Simulation summary

Q: What does optB86b-vdW give for Al₂NP (#156) (-2.25% (101̄0) biaxial strain)?
A: The cell volume per atom is 14.7 Å³/atom.

Q: What does LDA give for Ru₂NiAl₃ (#65) (+1.5% (001) biaxial strain)?
A: The cell volume per atom is 12.7 Å³/atom.

Q: What does LDA give for ordered Si₀.₂₅Ge₀.₇₅C (#215) (-1.5% (111) biaxial strain)?
A: The calculated VBM–CBM gap is 1.63 eV.

Q: What does HSE06 give for KAg₂AsO₄ (#121)?
A: The calculated VBM–CBM gap is 1.71 eV.

Q: What does PET-OMat-S (machine-learned potential) give for ScBiFe₂O₆ (#146)?
A: The lowest zone-center optical phonon frequency (negative if imaginary) is 122.8 cm^-1.

Q: What does PBEsol give for TiSi₂ (#225)?
A: The DOS near EF (about ±0.2 eV) is 1.080 states/eV per atom, the mean carrier speed at the Fermi energy is 3.392 10⁵ m/s, the spin polarisation in the vicinity of the Fermi level is 9.48 % and the largest atomic spin magnetic moment is 0.143 Bohr magnetons.

Q: What does r²SCAN give for CoCuGa₂ (#31) (remark: doubtful: it includes the strain energy of another functional's geometry)?
A: The ΔEf is -0.05 eV/atom.

Task: estimate the WC result for MnFe₂Ni₃ (#10).
Answer: calculated VBM–CBM gap 0.00 eV

Task: estimate the PBE result for SiSbAsO7 (P63) (+2.4% biaxial strain in the (11-20) plane, other dimensions held).
Answer: me* 0.51 m_e

Task: estimate the SevenNet-0 (machine-learned potential) result for NaCl-type InTe (+1% (001) biaxial strain).
Answer: cell volume per atom 31.8 Å³/atom
As measured, unstrained InTe (Fm-3m) has a volume of 29.22 Å³/atom (diffraction).

Task: estimate the rSCAN result for SiSn (F-43m) (-1% uniaxial strain along [111]).
Answer: cell volume per atom 27.2 Å³/atom

Task: estimate the LDA result for TiReGe (#189).
Answer: DOS near EF (about ±0.2 eV) 0.241 states/eV per atom

Q: What does PBE give for ordered Sn₀.₅Ge₀.₅O₂ (#119) (uniaxial [001] strain of -1.2%) (remark: without LO-TO splitting)?
A: The highest optical phonon frequency at Γ is 749 cm^-1.

Task: estimate the HSE06 result for CuBr (Pa-3).
Answer: calculated VBM–CBM gap 1.77 eV
In the lab, CuBr (F-43m) shows a band gap of 3.08 eV.

Task: estimate the r²SCAN result for FeCu₃ (#123).
Answer: net magnetization 0.72 Bohr magnetons per atom

Task: estimate the PBEsol result for a 2D sheet of HfSSe (biaxial strain ε∥ = +0.5%).
Answer: mean nearest-neighbour distance 2.572 Å, thickness between the outermost atoms 2.993 Å, shortest bond length from S to its first coordination sphere 2.527 Å and longest S–neighbour distance in the first coordination sphere 2.527 Å

Q: What does GW (G0W0@PBE) give for Zn2SSe (P-4m2)?
A: The calculated VBM–CBM gap is 2.66 eV.

Q: What does PBEsol give for Sc₂In₂GaN₅ (#160)?
A: The lowest zone-center optical phonon frequency (negative if imaginary) is 85.80 cm^-1.

Task: estimate the PBE result for Pt2NiCu3 (P-3m1) (+2% biaxial strain in the (0001) plane, other dimensions held).
Answer: DOS near EF (about ±0.2 eV) 0.872 states/eV per atom, spin polarisation in the vicinity of the Fermi level -50.87 %, largest atomic spin magnetic moment 0.758 Bohr magnetons, ΔE vs. the undeformed cell 12.80 meV per atom and mean in-plane stress σ∥ (positive = tensile) 7.464 GPa

Task: estimate the PBE result for Pt2GeSi (P21/m).
Answer: DOS near EF (about ±0.2 eV) 0.271 states/eV per atom

Q: What does GFN1-xTB (tight binding) give for ordered GaP₀.₆As₀.₄ (#160) (uniaxial [11̄00] strain of -3%)?
A: The cell volume per atom is 22.7 Å³/atom.

Task: estimate the rev-vdW-DF2 result for VSnHfSe₆ (#156).
Answer: ΔEf -0.74 eV/atom

Q: What does revPBE give for TaHfSi₂ (#59) (using the ZrHfSi₂ cell parameters)?
A: The DOS near EF (about ±0.2 eV) is 0.461 states/eV per atom.

Q: What does GFN1-xTB (tight binding) give for In₃P₂As (#156)?
A: The bulk modulus B0 is 62 GPa.